GFN1-xTB (tight binding) predicts that hexagonal graphite (C) ((0001) biaxial strain, ε∥ = -2.4%, ε⊥ = 0) (remark: without LO-TO splitting) has a highest zone-center phonon frequency of 1663 cm-1. As measured, unstrained C (graphite, P63/mmc) has a highest zone-centre phonon of 1588 cm⁻¹ (E2u intralayer mode, IR active, infrared reflectance).
GFN1-xTB (tight binding) gives ordered Ga0.2Al0.8As (space group R3m) a bulk modulus of 64 GPa.
LDA+SOC gives an atomically thin sheet of InSb (remark: doubtful) a density of states within about 0.2 eV of the Fermi level of 0.511 states/eV per atom.
PBE predicts that Ni3Ru3P4 (space group Pmm2) (ε = +1.6% along [001], all other strain components zero) has a density of states within about 0.2 eV of the Fermi level of 0.526 states/eV per atom, a largest spin moment on one atom of 0.253 μB, an energy relative to the unstrained cell of 3.050 meV/atom and a uniaxial stress, positive in tension of 4.583 GPa.
LDA (VWN) gives ordered Na0.4Li0.6F (space group I4/mmm) (biaxially strained by -3% in the (001) plane) a calculated band gap of 7.1 eV.
LDA predicts that Pb4S2SeTe (space group Pm) (remark: doubtful: the gap is so narrow that the bands may be crossed or inverted) has a calculated smallest direct gap of 0.234 eV.
PBE predicts that fluorite CdF2 (space group Fm-3m) (on the lattice of CaF2) has a mean distance to the nearest neighbour of 2.386 Å and a mean distance from the Cd site to its 8 nearest neighbours of 2.386 Å.
PBE+U gives NiMg2Cs3F9 (space group P63/mmc) a formation energy of -3.2 eV/atom.
PET-OMat-S (machine-learned potential) gives Au4In (space group P-6m2) (remark: doubtful: it relaxed to a cell whose proportions differ from the given one's by over 8%; without LO-TO splitting) a highest zone-center phonon frequency of 147 cm-1.
HSEsol gives Al3Ga4ScN8 (space group Pm) a calculated band gap of 4.0 eV.
PET-OMat-S (machine-learned potential) predicts that HfSnGe2 (space group R3m) has a formation energy of 0.2 eV/atom.
r2SCAN+rVV10 gives CuF2 (space group Pbca) (-1% uniaxial strain along [100]) a largest spin moment on one atom of 0.744 μB, an energy relative to the unstrained cell of 0.281 meV/atom and a uniaxial stress, positive in tension of -0.814 GPa. In experiments on CuF2 (P21/c), the ordered moment is 0.75 μB (for Cu, at 1.9 K, by neutron diffraction, on a powder).